Benchmark for TlAlF4 (P4/mmm)

Lattice constant a: calculated: HSE06 hybrid DFT 3.665 Å; r2SCAN meta-GGA 3.638 Å; DFT (PBEsol) 3.646 Å | measured: 3.61 Å (KAlF4 type); 3.62 Å (H0_8)
Volume: calculated: DFT (PBEsol) 14 Å³/atom; HSE06 hybrid DFT 14.41 Å³/atom; BEEF-vdW 15.22 Å³/atom; PET-OMAD-S (machine-learned potential) 14.09 Å³/atom; r2SCAN+SOC 13.97 Å³/atom; DFT-LDA 13.3 Å³/atom; r2SCAN meta-GGA 13.99 Å³/atom; PET-MAD-S 1.6 (machine-learned potential) 13.93 Å³/atom; RPBE 15.55 Å³/atom; SevenNet-l3i5 (machine-learned potential) 14.78 Å³/atom; r2SCAN+rVV10 13.74 Å³/atom; SevenNet-0 (machine-learned potential) 14.79 Å³/atom; rev-vdW-DF2 14.32 Å³/atom | measured: 13.87 Å³/atom (diffraction); 14.36 Å³/atom (diffraction); 14.23 Å³/atom (diffraction)
Lattice constant c: calculated: HSE06 hybrid DFT 6.439 Å; r2SCAN meta-GGA 6.315 Å; DFT (PBEsol) 6.32 Å | measured: 6.37 Å (KAlF4 type)
Density: calculated: DFT (PBEsol) 6.075 g/cm³; r2SCAN+rVV10 6.19 g/cm³; rev-vdW-DF2 5.94 g/cm³; r2SCAN meta-GGA 6.08 g/cm³; HSE06 hybrid DFT 5.903 g/cm³ | measured: 6.09 g/cm³ (tetragonal)